Calculated properties

When ordered Ca<sub>0.5</sub>Sr<sub>0.5</sub>SnO<sub>3</sub> (P4/mmm, tetragonal) (P = 1.5 GPa) is calculated with HSE06@PBE, the calculated band gap is 3.51 eV.
When Na<sub>6</sub>SiWO<sub>8</sub> (P2, monoclinic) ((100) biaxial strain, ε = -0.5%) is calculated with r²SCAN0, the calculated band gap is 5.57 eV.
We ran DFT (PBE) on CeHf (R-3m) and found that its calculated band gap is 0.00 eV.
When CaGa<sub>2</sub>Al<sub>2</sub> (Imm2, orthorhombic) (in the unit cell of SrGa<sub>2</sub>Al<sub>2</sub>) is calculated with PBEsol+D3(BJ), the calculated band gap is 0.00 eV.
When HfPtSiP (P4/nmm, tetragonal) is calculated with DFT (LDA), the calculated band gap is 0.00 eV.
When HfGe (P-3m1, trigonal) is calculated with DFT (LDA), the calculated band gap is 0.00 eV. When HfGe (Pnma) is measured, the band gap is 0 eV (metallic, no gap).
When 2H-copper(I) aluminate ((0001) biaxial strain, ε = +1.2%) is calculated with GW (G0W0 from PBE), the calculated band gap is 3.08 eV.
When ordered CdSn<sub>0.5</sub>Si<sub>0.25</sub>Ge<sub>0.25</sub>O<sub>3</sub> (R-3, rhombohedral) is calculated with HSE06@PBE, the calculated band gap is 2.46 eV.
When cubic zirconium oxide (Fm-3m, cubic) (P = 6 GPa) is calculated with DFT (PBEsol), the calculated band gap is 3.31 eV. Experimentally, ZrO2 (cubic fluorite, Fm-3m) at ambient pressure has a band gap of 5.8 eV (indirect).
When In<sub>3</sub>NPAs (P3m1, trigonal) is calculated with revPBE, the calculated band gap is 0.00 eV.
We ran DFT (r2SCAN) on PtNi<sub>3</sub>Si<sub>4</sub> (Pmc2<sub>1</sub>, orthorhombic) and found that its calculated band gap is 0.00 eV.
We ran revPBE on MgGeO<sub>2</sub> (Cmc2<sub>1</sub>, orthorhombic) and found that its calculated band gap is 1.87 eV.
When RuW<sub>7</sub> (Im-3m, cubic) (uniaxial strain ε = -0.8% along [111]) is calculated with DFT (PBE), the calculated band gap is 0.00 eV.
When Li2ScTaRh4 (R-3m) is calculated with DFT (PBE), the calculated band gap is 0.00 eV.
We ran hybrid DFT (HSE06) on ThHf<sub>2</sub>O<sub>6</sub> (C2/m, monoclinic) and found that its calculated band gap is 6.74 eV.
When tantalum(V) oxide (Ta<sub>2</sub>O<sub>5</sub>) (Cmmm, orthorhombic) (-2.4% strain along the [001] axis, no transverse cell relaxation) is calculated with HSE06@PBE, the calculated band gap is 4.02 eV. As measured, unstrained Ta2O5 (phase not stated) has a band gap of 3.9 eV.
We ran GW (G0W0 from PBEsol) on wurtzite ZnS (P63mc) (+1.5% uniaxial strain along [0001]) and found that its calculated band gap is 3.29 eV. In experiments on unstrained ZnS (2H, P63mc), the band gap is 3.91 eV (2 K, gap at Gamma).
We ran GW (G0W0 from PBE) on wurtzite aluminum nitride (uniaxial strain ε = -0.5% along [1-100]) and found that its calculated band gap is 5.69 eV. In experiments on unstrained AlN (wurtzite, P63mc), the band gap is 5.9 eV (300 K).
When strontium aluminum niobate (Sr<sub>2</sub>AlNbO<sub>6</sub>) (P4/mmm, tetragonal) (uniaxial strain ε = +0.75% along [100]) is calculated with DFT (r2SCAN), the calculated band gap is 0.80 eV.
When ordered Sn<sub>0.5</sub>Ge<sub>0.5</sub>O<sub>2</sub> (Cmmm, orthorhombic) ((001) biaxial strain, ε = +2%) is calculated with AM05, the calculated band gap is 0.84 eV.
We ran rVV10+SOC on copper indium oxide (CuInO<sub>2</sub>) (I4mm, tetragonal) (P = 8 GPa) and found that its calculated band gap is 0.00 eV.
We ran HSE06@PBE on sodium hydroxide (NaOH) (Pbcm, orthorhombic) ((010) biaxial strain, ε = -0.75%) and found that its calculated band gap is 5.29 eV.
We ran HSE06@PBE on strontium zirconium oxide (SrZrO<sub>3</sub>) (Imma, orthorhombic) and found that its calculated band gap is 5.52 eV.
We ran hybrid DFT (HSE06) on Pb<sub>2</sub>SnTiO<sub>6</sub> (R3m, rhombohedral) (remark: doubtful: the step to a band edge, which was taken from another method's bands, may not hold here) and found that its calculated band gap is 4.10 eV.